Measurements on Cu2ZnGeSe4 (I-4) find a band gap of 1.38 eV (powder, diffuse reflectance). At the G₀W₀@r2SCAN, plus r2SCAN's shift by spin-orbit coupling level, kesterite Cu2ZnGeSe4 (using the r²SCAN-relaxed structure) shows a calculated E_g (direct) of 0.88 eV.
At the HSE level, orthorhombic La1 O3 (Cmcm, orthorhombic) shows a calculated E_g (direct) of 1.95 eV.
According to r2SCAN+rVV10, orthorhombic Ba1 S3 U1 (Pnma, orthorhombic) has a calculated E_g (direct) of 0.28 eV.
According to r2SCAN+rVV10, monoclinic Br3 I2 K6 (C2/m, monoclinic) has a calculated E_g (direct) of 0.77 eV and a calculated fundamental gap including spin–orbit effects of 0.49 eV.
In experiments on Ag1 I1 O3 (Pca21), the band gap is 3.4 eV (approximate value). At the G₀W₀@PBE level, orthorhombic Ag1 I1 O3 (Pca21, orthorhombic) (cell and ions relaxed in r2SCAN+rVV10) shows a calculated E_g (direct) of 4.15 eV.
At the HSE level, monoclinic Na4 O4 Pt1 (C2/m, monoclinic) shows a calculated E_g (direct) of 1.54 eV.
According to GW (G₀W₀@HSE06), tetragonal Ag1 Cu1 Hg1 Se4 Si1 (I-4, tetragonal) has a calculated E_g (direct) of 1.13 eV, a calculated fundamental gap including spin–orbit effects of 1.10 eV and a calculated minimum vertical band gap in the presence of SOC of 1.10 eV.
At the GW (G₀W₀@r2SCAN) level, orthorhombic Cu2 Mg1 Se4 Si1 (Pmn21, orthorhombic) shows a calculated E_g (direct) of 2.25 eV, a calculated fundamental gap including spin–orbit effects of 2.24 eV and a calculated minimum vertical band gap in the presence of SOC of 2.24 eV.
At the GW (G₀W₀@r2SCAN) level, monoclinic Ag5 Ba2 S6 Y1 (C2/m, monoclinic) shows a calculated E_g (direct) of 2.68 eV, a Z_VBM of 0.76, a Z factor at the conduction band edge of 0.80, a calculated fundamental gap including spin–orbit effects of 2.68 eV and a calculated minimum vertical band gap in the presence of SOC of 2.68 eV.
According to GW (G₀W₀@r2SCAN), SrYCuSe3 (Cmcm) has a calculated E_g (direct) of 2.54 eV, a calculated fundamental gap including spin–orbit effects of 2.25 eV and a calculated minimum vertical band gap in the presence of SOC of 2.49 eV.
In the lab, BaTiO3 (P4mm) shows a smallest direct gap of 3.13 eV (tetragonal, single crystal, 298 K, from k^2 extrapolation, optical absorption edge). At the evGW0 level, tetragonal BaTiO3 (using the r²SCAN-relaxed structure) shows a calculated E_g (direct) of 4.22 eV.
In experiments on YVO4 (I41/amd), the band gap is 3.8 eV (zircon, single crystal, optical absorption and reflectance). According to G₀W₀@r2SCAN, YVO4 (I41/amd) (on the r2SCAN structure) has a calculated E_g (direct) of 4.97 eV.
According to HSE, monoclinic Ba2 Br8 Ce1 Rb1 (P2/m, monoclinic) has a calculated E_g (direct) of 4.84 eV.
According to HSE, LaCeCu2O2S2 (P4mm) has a calculated E_g (direct) of 2.70 eV.
According to r²SCAN, rhombohedral Am1 O6 Ra2 Ta1 (R-3, rhombohedral) has a calculated E_g (direct) of 0.72 eV and a calculated fundamental gap including spin–orbit effects of 0.33 eV.
At the GW (G₀W₀@HSE06) level, monoclinic Ag2 Ge1 Hg1 S1 Se3 (Cm, monoclinic) shows a calculated E_g (direct) of 1.18 eV, a calculated fundamental gap including spin–orbit effects of 1.17 eV and a calculated minimum vertical band gap in the presence of SOC of 1.17 eV.
At the GW (G₀W₀@r2SCAN) level, Cu2MgSiSeS3 (Cm) shows a calculated E_g (direct) of 2.86 eV, a calculated fundamental gap including spin–orbit effects of 2.85 eV and a calculated minimum vertical band gap in the presence of SOC of 2.85 eV.
At the GW (G₀W₀@r2SCAN) level, monoclinic F7 Pa1 Rb2 (C2/c, monoclinic) shows a calculated E_g (direct) of 8.28 eV, a calculated fundamental gap including spin–orbit effects of 7.93 eV and a calculated minimum vertical band gap in the presence of SOC of 7.93 eV.
According to G₀W₀@HSE06, LiCu3TiS4 (P-43m) (on the r2SCAN structure) has a calculated E_g (direct) of 3.29 eV.
Experimentally, V2O5 (Pmmn) has a smallest direct gap of 2.3 eV (powder, diffuse reflectance). According to G₀W₀@HSE06, shcherbinaite (V2O5) (cell and ions relaxed in r2SCAN+rVV10) has a calculated E_g (direct) of 3.93 eV.
At the GW (G₀W₀@r2SCAN) level, monoclinic Cu2 Hg1 S1 Se3 Si1 (Cm, monoclinic) shows a calculated E_g (direct) of 0.94 eV, a calculated fundamental gap including spin–orbit effects of 0.93 eV and a calculated minimum vertical band gap in the presence of SOC of 0.93 eV.
At the HSE level, orthorhombic As1 Ba4 Se2 (Cmcm, orthorhombic) shows a calculated E_g (direct) of 0.27 eV.
According to G₀W₀@r2SCAN, plus r2SCAN's shift by spin-orbit coupling, orthorhombic Cu1 K2 Nb1 S4 (Fddd, orthorhombic) (cell and ions relaxed in r2SCAN+rVV10) has a calculated E_g (direct) of 3.66 eV.
According to GW (G₀W₀@r2SCAN), monoclinic B2 O6 U1 (C2/c, monoclinic) has a calculated E_g (direct) of 5.47 eV, a calculated fundamental gap including spin–orbit effects of 5.11 eV and a calculated minimum vertical band gap in the presence of SOC of 5.11 eV.